We ran DFT-PBEsol on Cd3HgZn3Te7 (space group Cm) and found that its calculated largest spacing between adjacent energy levels near the Fermi level is 0.559 eV and its calculated energy gap between occupied and unoccupied states is 0.559 eV. We ran MGGAC on a neutral Ge-on-Si antisite in HfGeSiN4 (space group I212121) (28-atom cell) and found that its calculated largest spacing between adjacent energy levels near the Fermi level is 3.453 eV and its calculated energy gap between occupied and unoccupied states is 3.453 eV. We ran vdW-DF3-opt2 on wadsleyite-type zinc orthosilicate and found that its calculated largest spacing between adjacent energy levels near the Fermi level is 2.363 eV and its calculated energy gap between occupied and unoccupied states is 2.363 eV. Measurements on Zn2SiO4 (willemite, R-3) find a band gap of 5.4 eV. We ran DFT-HSE06 on P-site C (next to 2 Ga and 2 In) in ordered In0.6Ga0.4P0.4As0.6 (space group Cm) (1/6 substitution) and found that its calculated largest spacing between adjacent energy levels near the Fermi level is 0.822 eV and its calculated energy gap between occupied and unoccupied states is 0.000 eV. We ran DD-r2SCANH on a neutral missing Se atom (site 3 of 3) in ordered Cd0.75Zn0.25S0.25Se0.75 (space group Pm) (32-atom supercell) and found that its calculated largest spacing between adjacent energy levels near the Fermi level is 2.629 eV and its calculated energy gap between occupied and unoccupied states is 2.629 eV. When Se-site C in B3 beryllium selenide (1/27 substitution) is calculated with DFT-HSE06, the calculated largest spacing between adjacent energy levels near the Fermi level is 3.049 eV, the calculated energy gap between occupied and unoccupied states is 0.000 eV and the maximum site-projected spin moment is 0.398 Bohr magnetons. In experiments on undoped BeSe (F-43m), the band gap is 4.2 eV. When O-site Se in eulytine (bismuth orthosilicate) (1/24 substitution) is calculated with RS-DDH, the calculated largest spacing between adjacent energy levels near the Fermi level is 5.114 eV and the calculated energy gap between occupied and unoccupied states is 5.114 eV. As measured, undoped Bi4Si3O12 (I-43d) has an optical gap of 4.35 eV (single crystal, transmission cut-off wavelength). We ran r2SCAN+D3(BJ)-ATM on ScGaN2 (space group C2/m) and found that its calculated largest spacing between adjacent energy levels near the Fermi level is 1.596 eV and its calculated energy gap between occupied and unoccupied states is 1.596 eV. When Zr substituting for Ta in Zn3Ta2O8 (space group C2/c) (1 in 4) is calculated with optB86b-vdW (remark: doubtful: the moment doesn't fit the electron count, so bands are partly filled on this k-mesh), the calculated largest spacing between adjacent energy levels near the Fermi level is 3.655 eV and the calculated energy gap between occupied and unoccupied states is 0.000 eV. As measured, undoped Zn3Ta2O8 (C2/c) has a band gap of 4.5 eV (powder, UV-Vis diffuse reflectance). When a neutral Zn-on-Te antisite (site 2 of 6) in ordered Cd0.375Zn0.625Te (space group Pmm2) (32-atom supercell) is calculated with DFT-HSE06 (remark: doubtful), the calculated largest spacing between adjacent energy levels near the Fermi level is 0.773 eV, the total magnetic moment per cell is 0.250 Bohr magnetons and the maximum site-projected spin moment is 0.023 Bohr magnetons. We ran DFT-HSE06 on Ga3AlNP3 (space group P3m1) and found that its calculated largest spacing between adjacent energy levels near the Fermi level is 0.308 eV and its calculated energy gap between occupied and unoccupied states is 0.308 eV. We ran DFT-HSE06 on a neutral missing In atom (site 1 of 4) in In2GaP2As (space group Cm) (36-atom supercell) (remark: doubtful: the moment doesn't fit the electron count, so bands are partly filled on this k-mesh) and found that its calculated largest spacing between adjacent energy levels near the Fermi level is 0.541 eV, its calculated energy gap between occupied and unoccupied states is 0.000 eV, its total magnetic moment per cell is 1.75 Bohr magnetons and its maximum site-projected spin moment is 0.458 Bohr magnetons. When a neutral missing O atom (site 2 of 4) in lutetium disilicate (space group P4_12_12) (44-atom supercell) is calculated with DD-RSH-CAM, the calculated largest spacing between adjacent energy levels near the Fermi level is 5.476 eV and the calculated energy gap between occupied and unoccupied states is 5.476 eV. In the lab, undoped Lu2Si2O7 (C2/m) shows an optical gap of 7.15 eV (10 K, exciton peak in synchrotron VUV luminescence excitation). We ran DFT-HSE06 on a neutral Li interstitial in Sn4GeTe5 (space group C2/m) (30-atom cell) and found that its calculated largest spacing between adjacent energy levels near the Fermi level is 0.202 eV and its calculated energy gap between occupied and unoccupied states is 0.000 eV. We ran DFT-HSE06 on O-site S (site 2 of 2) in orthorhombic perovskite scandium orthoaluminate (1/24 substitution) and found that its calculated largest spacing between adjacent energy levels near the Fermi level is 5.719 eV and its calculated energy gap between occupied and unoccupied states is 5.719 eV. We ran DFT-HSE06 on N-site C (site 2 of 8) in ordered In0.625Ga0.25Al0.125N (space group P3m1) (1/24 substitution) (remark: doubtful: the run may have ended in a false, metastable or unconverged electronic or spin state) and found that its calculated largest spacing between adjacent energy levels near the Fermi level is 0.829 eV, its calculated energy gap between occupied and unoccupied states is 0.000 eV, its total magnetic moment per cell is 0.000 Bohr magnetons and its maximum site-projected spin moment is 0.000 Bohr magnetons. We ran rVV10 on the neutral Sb self-interstitial in paraelectric antimony sulphoiodide (24-atom supercell) and found that its calculated largest spacing between adjacent energy levels near the Fermi level is 0.326 eV and its calculated energy gap between occupied and unoccupied states is 0.000 eV. Experiment gives undoped SbSI (paraelectric orthorhombic Pnma) a band gap of 1.89 eV (single crystal, 300 K, optical absorption spectroscopy). We ran DFT-HSE06 on Ni-site Cr in Ba3NiO4 (space group R-3c) (1/4 substitution) (remark: doubtful) and found that its calculated largest spacing between adjacent energy levels near the Fermi level is 1.411 eV. We ran DFT-HSE06 on a neutral missing S atom (site 2 of 3) in ordered ZnS0.5Se0.5 (space group Pm) (24-atom supercell) and found that its calculated largest spacing between adjacent energy levels near the Fermi level is 2.073 eV and its calculated energy gap between occupied and unoccupied states is 2.073 eV. When Li-site Pd (site 2 of 3) in Li5HF4 (space group R-3m) (1/20 substitution) is calculated with DFT-PBEsol, the calculated largest spacing between adjacent energy levels near the Fermi level is 2.699 eV and the calculated energy gap between occupied and unoccupied states is 0.000 eV. We ran DFT-HSE06 on TiGa6AlAs8 (space group P1) (far pair) (remark: doubtful) and found that its calculated largest spacing between adjacent energy levels near the Fermi level is 0.357 eV. When lanthanum diphosphide (space group Cc) is calculated with DFT-r2SCAN, the calculated largest spacing between adjacent energy levels near the Fermi level is 0.732 eV and the calculated energy gap between occupied and unoccupied states is 0.732 eV. We ran DFT-PBEsol on neutral H at an interstitial site in Cd4Zn2Se5Te (space group Cm) (36-atom supercell) and found that its calculated largest spacing between adjacent energy levels near the Fermi level is 0.546 eV and its calculated energy gap between occupied and unoccupied states is 0.000 eV. We ran DFT-HSE06 on Na substituting for Sr in SrCuSeF (space group P4/nmm) (25% Na) and found that its calculated largest spacing between adjacent energy levels near the Fermi level is 2.254 eV and its calculated energy gap between occupied and unoccupied states is 0.000 eV. Measurements on SrCuSeF (P4/nmm) find a band gap of 2.8 eV (film, UV-vis-NIR optical transmission).